Z phase (TaCrN) by r2SCAN+rVV10 -> density of states N(E) averaged over approximately EF ± 0.2 eV 0.347 states/eV per atom
GaAl2P3 (space group P3m1), -0.8% uniaxial strain along [0001] by DFT-r2SCAN -> ΔE vs. the undeformed cell 0.713 meV per atom, uniaxial stress σ (positive in tension) -1.354 GPa
La4Sb2S3 (space group P-3m1) by r2SCAN+rVV10 -> hole conductivity effective mass (directional harmonic mean) 0.477 m0
LaZrPd2 (space group P4/mmm) by DFT-r2SCAN (remark: doubtful) -> avg. Fermi velocity vF 3.886 10⁵ m/s
LaSc3S4 (space group Pm-3m), -1.5% biaxial strain in the (001) plane by DFT-PBEsol -> density of states N(E) averaged over approximately EF ± 0.2 eV 0.530 states/eV per atom, ΔE vs. the undeformed cell 7.573 meV per atom, average of the two in-plane principal stresses (tension taken as positive) -4.347 GPa
CaLaRu4P4 (space group Cmmm) by HSE12s -> bulk elastic modulus 87 GPa
Zn2SnSiAs4 (space group I-42m) by DFT-PBEsol (remark: doubtful: the gap is so narrow that the bands may be crossed or inverted) -> calculated Eg^dir 0.027 eV
RbKLi2Se2 (space group P4mm) by DFT (LDA) (remark: without LO-TO splitting) -> highest phonon wavenumber at q = 0 (without LO–TO splitting) 375 cm^-1
BTaO4 (space group F-43m) by MACE-MPA-0 (machine-learned potential) -> GH 30.09 GPa, E_VRH 82.98 GPa, elastic stiffness constant C11 145.2 GPa, elastic stiffness constant C12 98.27 GPa, elastic stiffness constant C44 35.52 GPa, VRH Poisson's ratio 0.379
CaNiGa2 (space group Cmcm) by LDA (VWN) -> calculated band-gap energy 0.00 eV
hexagonal ZnSe by DFT-PBEsol -> elastic stiffness constant C33 123.8 GPa, elastic stiffness constant C44 23.30 GPa, VRH Poisson's ratio 0.313, aggregate compressional wave velocity VP 4.374 km s⁻¹, aggregate shear-wave velocity VS 2.283 km s⁻¹, Debye temperature ΘD from the average sound velocity 270.0 K; vs observed: ZnSe (F-43m): longitudinal speed of sound 4.58 km/s, transverse speed of sound 2.46 km/s, Debye temperature 289 K (calorimetric, low-temperature heat capacity); ZnSe (sphalerite, F-43m): Poisson's ratio 0.28 (CVD material)
CaHOF (space group Pmn21) by DFT-PBEsol -> static k value 7.3